{"formula": "Si₃Ge₅", "sg": "Amm2, orthorhombic", "xc": "PBE", "average volume per atom [A^3/atom]": 22.4}
{"formula": "Mn₂Zr Laves phase", "xc": "PBEsol", "theoretical bandgap [eV]": 0.00}
{"formula": "InAlPSb", "sg": "R3m", "case": "Ge substituting for P, 1 in 7", "xc": "WC", "remark": "doubtful: it includes the strain energy of another functional's geometry", "substitutional energy [eV]": 1.24}
{"formula": "Al₃Ni₂Co", "sg": "Cmmm, orthorhombic", "case": "neutral aluminum vacancy (VAl) (next to 2 Co and 6 Ni), calculated in a cell of 24 atoms", "xc": "PBE", "remark": "doubtful", "total spin moment m_s of the cell [Bohr magnetons]": 0.178}
{"formula": "Cs2LiIrC6N6", "sg": "Fm-3m", "case": "neutral N vacancy, 32-atom cell", "xc": "PBEsol", "remark": "doubtful: the cell's symmetry or starting geometry may have kept it from a lower structure", "average outward displacement of the defect's nearest neighbors [Å]": -0.110, "maximum atomic displacement in the host lattice [Å]": 0.281}
{"formula": "MgZnO2", "sg": "R3m", "case": "(11-20) surface, 4.9 Å film", "xc": "PBE", "electron affinity [eV]": 3.47}
{"formula": "ZrHf₃C₃N", "sg": "R3m, rhombohedral", "case": "chlorine atom occupying a carbon lattice site (ClC) (site 3 of 3), site fraction 1/12", "xc": "PBEsol", "a [Å]": 3.278, "c [Å]": 32.01, "⟨d_NN⟩ (dopant site, 6-fold coordination) [Å]": 2.482, "per-atom volume change ΔV/V_0 [%]": 2.213}
{"formula": "Ag₃CuCo₄", "sg": "P-6m2, hexagonal", "xc": "WC", "remark": "doubtful: it includes the strain energy of another functional's geometry", "mixing energy relative to CoAg and CoCu in the P-6m2 structure [meV/atom]": 23.27}
{"formula": "AuLiO(100) surface", "sg": "I4/mmm, tetragonal", "case": "t_film = 9.2 Å", "xc": "PBE+D3(BJ)+SOC", "WF [eV]": 5.90}
{"formula": "thenardite (sodium sulfate)", "sg": "Fddd, orthorhombic", "case": "(010) surface plane, t_film = 9.8 Å", "xc": "PBEsol", "specific surface energy [J/m2]": 0.41}
{"formula": "KRb₂AsCl₃F₃", "sg": "Fmm2, orthorhombic", "xc": "PBEsol+D3(BJ)", "remark": "doubtful: it includes the strain energy of another functional's geometry", "mixing energy relative to Rb₂KAsF₆ and Rb₂KAsCl₆ in the Fm-3m structure [meV/atom]": 3.928}
{"formula": "In₃AsSb₂(010) surface", "sg": "Imm2, orthorhombic", "case": "t_film = 6.9 Å", "xc": "r2SCAN", "specific surface energy [J/m2]": 0.49}
{"formula": "Ag3Au", "case": "(111) film, about 7 Å thick, with Mg for the outermost Ag", "xc": "PBEsol", "electronic DOS in a window of about ±0.2 eV centered on the Fermi energy [states/eV per atom]": 0.401}
{"formula": "GeSb₂SeTe₃", "sg": "R3m, rhombohedral", "case": "2D sheet, 1L nanosheet", "xc": "HSEsol", "theoretical direct band gap [eV]": 0.692}
{"formula": "MoWSi₄(100) surface", "sg": "C2/m, monoclinic", "case": "t_film = 11.7 Å", "xc": "PBEsol", "electronic DOS in a window of about ±0.2 eV centered on the Fermi energy [states/eV per atom]": 0.412}
{"formula": "ilmenite nickel titanate", "sg": "R-3, rhombohedral", "xc": "AM05", "largest local magnetic moment (spin contribution) [Bohr magnetons]": 1.486, "measured": "ordered moment 2.25 μB (powder, for Ni, neutron diffraction)"}
{"formula": "WC-type ZrS", "sg": "P-6m2", "case": "(11-20) surface, 6.9 Å film", "xc": "PBE", "specific surface energy [J/m2]": 1.66}
{"formula": "vacancy-ordered double perovskite cesium hexachlorotitanate", "case": "oxygen atom occupying a chlorine lattice site (OCl), site fraction 1/24", "xc": "LDA", "remark": "doubtful: the cell isn't fully relaxed", "total spin moment m_s of the cell [Bohr magnetons]": 0.000, "largest local magnetic moment (spin contribution) [Bohr magnetons]": 0.000}
{"formula": "PbI₂ (lead iodide)", "sg": "P4₂/mnm, tetragonal", "case": "(001) surface plane, t_film = 7.1 Å", "xc": "PBEsol", "ionization potential (IP) [eV]": 5.68}
{"formula": "CoIrYSi₂(100) surface", "sg": "I-4m2, tetragonal", "case": "t_film = 4.0 Å", "xc": "PBE", "WF [eV]": 4.16}
{"formula": "Si2GeC", "sg": "P-4m2", "xc": "PET-OMat-S (machine-learned potential)", "average volume per atom [A^3/atom]": 15.3}
{"formula": "NaLiBa2Ca4N2", "sg": "Amm2", "xc": "PBEsol", "average nearest-neighbor distance around Ca (CN = 2) [Å]": 2.356}
{"formula": "AlGaAsSb", "sg": "Pmm2, orthorhombic", "xc": "GW (G₀W₀@PBE)", "theoretical bandgap [eV]": 0.77}
{"formula": "Sn₃GeO₈", "sg": "Pmmm, orthorhombic", "case": "neutral tin vacancy (VSn) (site 3 of 3), calculated in a cell of 24 atoms", "xc": "r2SCAN", "total spin moment m_s of the cell [Bohr magnetons]": 4, "largest local magnetic moment (spin contribution) [Bohr magnetons]": 0.514}
{"formula": "Si₂GeN₄(010) surface", "sg": "P2₁/m, monoclinic", "case": "t_film = 5.9 Å", "xc": "LDA", "ionization potential (IP) [eV]": 6.43}
{"formula": "IrCoGeSi", "sg": "P21", "xc": "PBE", "shortest nearest-neighbor distance [Å]": 2.376}
{"formula": "alpha-CdSO4", "sg": "Pmn21", "case": "(100) surface, 9.8 Å film", "xc": "PBEsol", "electron affinity [eV]": 4.71}
{"formula": "SiC", "sg": "P63/mmc", "case": "(11-20) surface, 8.6 Å film", "xc": "PBEsol", "mean distance to the closest neighbouring atom [Å]": 1.924, "geometric slab thickness excluding atomic radii [Å]": 7.119, "shortest nearest-neighbor distance [Å]": 1.862}
{"formula": "AgRbCsSbCl₆", "sg": "F-43m, cubic", "xc": "LDA", "directionally averaged hole effective mass (harmonic mean) [m₀]": 0.306, "modulus of rigidity (Hill average) [GPa]": 12.77, "E_VRH [GPa]": 34.42, "maximum phonon frequency at Γ (simulation cell) [1/cm]": 289.3, "VRH Poisson's ratio": 0.347, "v_L (polycrystal) [km s⁻¹]": 3.743}
{"formula": "CdPtSb₃", "sg": "I4mm, tetragonal", "xc": "PET-OMat-S (machine-learned potential)", "remark": "doubtful: it includes the strain energy of another functional's geometry", "heat of formation [eV per atom]": 0.08}
{"formula": "CSi₂(100) surface", "sg": "Imm2, orthorhombic", "case": "t_film = 8.0 Å", "xc": "PET-OMat-S (machine-learned potential)", "specific surface energy [J/m2]": 1.62}
{"formula": "B₂PN", "sg": "P-4m2, tetragonal", "case": "silicon atom occupying a boron lattice site (SiB), 25% Si doping", "xc": "LDA", "theoretical E_LUMO − E_HOMO [eV]": 0.000}